Computed values

CuKO₂ (No. 63) was studied in HSE06, where its theoretical bandgap energy equals 2.97 eV.
Cr₂O₄Rh (No. 227) was studied in r²SCAN, where its cell volume per atom equals 11.0 Å³ per atom.
Within r2SCAN+D4, Hf3Rh3BiSb2 (P3m1) is found to have a ΔH_f of -0.94 eV per atom.
LiCuNiF5 (C2/c) was studied in r2SCAN+U, where its cell volume per atom equals 12.8 Å³ per atom.
Hf3ZrN4 (Pm-3m) was studied in r²SCAN, where its volumetric mass density equals 12.11 g/cm^3, its energy above the convex hull of competing phases equals 51 meV/atom, its cohesive energy per atom equals 7.38 eV per atom and its density of states at the Fermi level equals 0.31 per eV per atom.
Within a learned potential, Cl₂Cr₂Cu₂O₇ (No. 5) is found to have an E(lowest other structure from search) − E(this crystal) after MLIP-only relaxation of both of -11 meV/atom.
Within r²SCAN, Co₂Y (No. 194) is found to have a theoretical bandgap energy of 0.00 eV. In the lab, Co2Y (Fd-3m) shows a band gap of 0 eV (a metal, no gap).
YSc5Al2 (Amm2) was studied in GGA-PBE, where its maximum on-site magnetic moment equals 0.16 μB, its μ_0M equals 0.08 T, its magnitude of the spin polarization at the Fermi level equals 18 % and its energy of the lowest non-ferromagnetic order relative to the ferromagnetic state equals 1 meV per magnetic atom.
Within GGA-PBE, tetragonal HO₂Y is found to have a volumetric mass density of 4.72 g/cm^3, an energy above the convex hull of competing phases of -8 meV/atom and a cohesive energy per atom of 5.82 eV per atom.
Within r²SCAN, ScMnBe4 (F-43m) (no spin) is found to have a ΔH_f of -0.02 eV per atom.
Within HSE06, F₃Y (No. 63) is found to have a ΔH_f of -4.30 eV per atom. When F3Y (Pnma) is measured, the formation enthalpy is -1718.8 kJ/mol (298 K).
Al₆La₂Mg₂Pd₉ (No. 166) was studied in GGA-PBE, where its energy above the convex hull of competing phases equals 37 meV/atom.
Within GGA-PBE, Mg3Sn13 (Im-3m) is found to have a ΔH_f of 0.00 eV per atom.
Within r2SCAN+rVV10, SiAs2 (I-4) is found to have a ΔH_f of 0.03 eV per atom. In experiments on SiAs2 (Pbam), the formation enthalpy is -11.1 kJ/mol, or -0.03835 eV/atom (298 K, direct synthesis drop calorimetry).
CaCu5-type Ir₅Th was studied in r²SCAN, where its cell volume per atom equals 17.6 Å³ per atom. As measured, it has a volume of 17.48 Å³/atom (diffraction).
Within r2SCAN+D3, BiI₂Sr₂ (No. 166) is found to have a maximum on-site magnetic moment of 0.16 μB, a μ_0M of 0.02 T, a magnitude of the spin polarization at the Fermi level of 3 % and an energy of the lowest non-ferromagnetic order relative to the ferromagnetic state of 1 meV per magnetic atom.